Calculated properties

Cs$_{3}$AlO$_{3}$ in No. 14, +1.5% shear, axes [100] and [010] / PET-OMat-S (machine-learned potential) / energy difference ΔE with respect to the unstrained lattice: 0.108 meV per atom / shear stress: 0.100 GPa
Sc$_{3}$InN$_{4}$ in No. 166 / r²SCAN / calculated E$_{g}$: 1.04 eV
AgI in No. 63 / r²SCAN / calculated minimum direct band gap: 1.718 eV; vs lab value: AgI (P63mc): band gap = 2.8 eV
hexagonal CuSe, external pressure of 5 GPa / PBE / calculated E$_{g}$: 0.00 eV
Mo$_{4}$Se$_{5}$Te$_{3}$ in No. 156, +3.6% biaxial strain parallel to (0001), zero out-of-plane strain / PBE+D3(BJ) / energy difference ΔE with respect to the unstrained lattice: 31.04 meV per atom / average in-plane stress (σ$_{xx}$ + σ$_{yy}$)/2 (tensile > 0): 6.258 GPa
Ba$_{2}$VRuO$_{6}$ in No. 123, +3.6% shear, axes [100] and [001] / PBE (remark: doubtful) / spin polarization near the Fermi level: -3.96 %
W$_{2}$Mo$_{2}$STe$_{7}$ in No. 6, uniaxial strain ∥ [100]: -1% / HSE06@PBE / calculated minimum direct band gap: 1.239 eV
TaSe$_{2}$, 2D sheet, -1.5% uniaxial strain along the shortest lattice vector / PBEsol / WF: 5.41 eV
ZnSiO$_{3}$ in No. 72, C2/c before relaxation / LDA / V/N: 13.6 Å^3/atom; vs lab value: ZnSiO3 (C2/c): volume = 11.05 Å³/atom (diffraction)
BiSbSe$_{3}$ in No. 160 / LDA (remark: without LO-TO splitting) / maximum zone-center phonon frequency (no LO-TO splitting): 199 cm⁻¹
L11 NiCu in R-3m / PBE / mean Fermi speed: 3.414 10⁵ m/s
Mo$_{2}$Ru$_{3}$ in No. 166, under biaxial strain of +1% in the (10$\bar{1}$0) plane / PBE / lattice parameter a: 2.734 Å / c: 33.99 Å / mass per unit volume: 11.10 g/cm³ / mean nearest-neighbour (NN) spacing: 2.734 Å / minimum first-shell distance around Ru: 2.734 Å / first-shell Ru bond distance (max.): 2.780 Å
LaAs in No. 216 / SevenNet-0 (machine-learned potential) / bulk elastic modulus: 52 GPa; vs lab value: LaAs (Fm-3m): bulk modulus = 92 GPa
β-Si$_{3}$N$_{4}$, under biaxial strain of -1.5% in the (0001) plane / PBE+D3 / energy difference ΔE with respect to the unstrained lattice: 8.171 meV per atom / average in-plane stress (σ$_{xx}$ + σ$_{yy}$)/2 (tensile > 0): -8.396 GPa
Ga$_{3}$AlN$_{2}$P$_{2}$ in No. 8 / PET-MAD-S 1.6 (machine-learned potential) (remark: without LO-TO splitting) / maximum zone-center phonon frequency (no LO-TO splitting): 690 cm⁻¹
Th$_{2}$Au in No. 140 / r²SCAN / lattice parameter a: 7.470 Å / c: 6.015 Å / mass per unit volume: 13.08 g/cm³ / mean nearest-neighbour (NN) spacing: 3.131 Å; vs lab value: a = 7.42, c = 5.95 Å